First-principles data

According to PBEsol, the Ag2CuIn (100) surface (I-4m2, No. 119) (8.1 Å thin film) (remark: doubtful) has a density of states within about 0.2 eV of the Fermi energy of 0.317 states/eV per atom.
At the LDA level, the AlMnY (100) surface (P4/nmm, No. 129) (6.3 Å thin film) shows a density of states within about 0.2 eV of the Fermi energy of 0.827 states/eV per atom, a spin polarisation of the electronic states near the Fermi level of 0.09 % and a maximum local spin moment of 2.308 μB.
At the WC level, the AlBMo MAB phase (001) surface (Cmcm, No. 63) (7.7 Å thin film) shows a density of states within about 0.2 eV of the Fermi energy of 0.508 states/eV per atom.
At the PBE+D3(BJ) level, a (010)-oriented film of ordered Cs0.5Rb0.5 (ca. 13 Å thick, in the ordered crystal's own setting) shows a density of states within about 0.2 eV of the Fermi energy of 1.055 states/eV per atom.
According to SCAN, sodium iron arsenide (P4/nmm, No. 129) has a density of states within about 0.2 eV of the Fermi energy of 0.461 states/eV per atom.
At the PBE level, the beta-tin (110) surface (I41/amd, No. 141) (4.2 Å thin film) (remark: doubtful) shows a density of states within about 0.2 eV of the Fermi energy of 0.569 states/eV per atom.
At the optB88-vdW level, a two-dimensional (2D) nanosheet of ordered Ta0.75Nb0.25S2 (P-3m1, No. 164) (3 monolayers) (remark: doubtful) shows a density of states within about 0.2 eV of the Fermi energy of 0.511 states/eV per atom.
According to PBEsol, the FeSi-type AlPt (001) surface (12.2 Å thin film) has a density of states within about 0.2 eV of the Fermi energy of 0.244 states/eV per atom.
At the PBEsol level, B1 hafnium nitride shows a density of states within about 0.2 eV of the Fermi energy of 0.299 states/eV per atom and an average Fermi velocity of 11.08 10⁵ m/s.
According to PBE, the InNi2Sb (100) surface (Pmn21, No. 31) (5.7 Å thin film) has a density of states within about 0.2 eV of the Fermi energy of 0.614 states/eV per atom.
At the PBE+D4 level, the Ga2In2Sr (010) surface (Imm2, No. 44) (4.9 Å thin film) shows a density of states within about 0.2 eV of the Fermi energy of 0.631 states/eV per atom.
At the PBE level, the MnP-type palladium monosilicide (100) surface (11.1 Å thin film) shows a density of states within about 0.2 eV of the Fermi energy of 0.371 states/eV per atom.
According to PBEsol, AuPdSn2 (P-3m1, No. 164) has a density of states within about 0.2 eV of the Fermi energy of 0.337 states/eV per atom and an average Fermi velocity of 9.895 10⁵ m/s.
At the PBEsol level, the δ-NbNi3 (100) surface (8.4 Å thin film) shows a density of states within about 0.2 eV of the Fermi energy of 0.710 states/eV per atom.
At the PBE level, a two-dimensional (2D) nanosheet of iron selenide (P4/nmm, No. 129) (3 monolayers) (remark: doubtful) shows a density of states within about 0.2 eV of the Fermi energy of 0.741 states/eV per atom.
At the r2SCAN+rVV10 level, the L21 AlMn2V (110) surface (8.2 Å thin film) (remark: doubtful) shows a density of states within about 0.2 eV of the Fermi energy of 0.545 states/eV per atom, a spin polarisation of the electronic states near the Fermi level of -7.07 % and a maximum local spin moment of 3.326 μB.
According to WC, the HgPt3 (111) surface (Pm-3m, No. 221) (11.5 Å thin film) has a density of states within about 0.2 eV of the Fermi energy of 1.025 states/eV per atom.
According to PBEsol, the zirconium carbosulfide MAX phase (11-20) surface (P63/mmc, No. 194) (5.1 Å thin film) has a density of states within about 0.2 eV of the Fermi energy of 0.448 states/eV per atom.
According to PBEsol, the AlCo2Ni (100) surface (I4/mmm, No. 139) (3.5 Å thin film) has a density of states within about 0.2 eV of the Fermi energy of 1.044 states/eV per atom, a spin polarisation of the electronic states near the Fermi level of -55.43 % and a maximum local spin moment of 1.466 μB.
At the r²SCAN level, the Mg2Sb3 (11-20) surface (P-3m1, No. 164) (4.8 Å thin film) shows a density of states within about 0.2 eV of the Fermi energy of 0.594 states/eV per atom.
At the PBEsol level, the hexagonal dinickel phosphide (10-10) surface (5.0 Å thin film) shows a density of states within about 0.2 eV of the Fermi energy of 0.563 states/eV per atom.
According to PBEsol, the (110) surface of NiAg2Al5 (Pmm2) (9.3 Å film) has a density of states within about 0.2 eV of the Fermi energy of 0.337 states/eV per atom.
According to PBEsol, the Ge2Si4W3 (001) surface (C2/m, No. 12) (13.5 Å thin film) has a density of states within about 0.2 eV of the Fermi energy of 0.476 states/eV per atom.
According to RPBE, the (100) surface of IrPdGe (P4/nmm) (5.7 Å film) has a density of states within about 0.2 eV of the Fermi energy of 0.742 states/eV per atom.
According to PBEsol, the AuCd (11-20) surface (R-3m, No. 166) (7.5 Å thin film) has a density of states within about 0.2 eV of the Fermi energy of 0.428 states/eV per atom.
According to optB88-vdW, a two-dimensional (2D) nanosheet of GaGeSbTe4 (R3m, No. 160) (2 monolayers) has a density of states within about 0.2 eV of the Fermi energy of 0.252 states/eV per atom.
According to WC, the C14 Mg2Sr (10-10) surface (P63/mmc, No. 194) (16.7 Å thin film) has a density of states within about 0.2 eV of the Fermi energy of 0.821 states/eV per atom.
At the PBE level, the CeSn3 (111) surface (Pm-3m, No. 221) (8.2 Å thin film) shows a density of states within about 0.2 eV of the Fermi energy of 1.964 states/eV per atom.
At the r²SCAN level, Ni3Fe (I4/mmm) shows a density of states within about 0.2 eV of the Fermi energy of 0.850 states/eV per atom, an average Fermi velocity of 2.811 10⁵ m/s, a spin polarisation of the electronic states near the Fermi level of -67.78 % and a maximum local spin moment of 3.082 μB. In the lab, Ni3Fe (Pm-3m) shows an ordered moment of 2.97 μB (for Fe, neutron diffraction).
At the PBEsol level, the CoNi2Si6 (100) surface (I4/mmm, No. 139) (3.8 Å thin film) shows a density of states within about 0.2 eV of the Fermi energy of 0.431 states/eV per atom.
At the LDA level, the HfW (100) surface (Cmmm, No. 65) (10.0 Å thin film) shows a density of states within about 0.2 eV of the Fermi energy of 1.374 states/eV per atom.
According to PBE, the (110) surface of W (Im-3m) (6.7 Å film) has a density of states within about 0.2 eV of the Fermi energy of 0.880 states/eV per atom.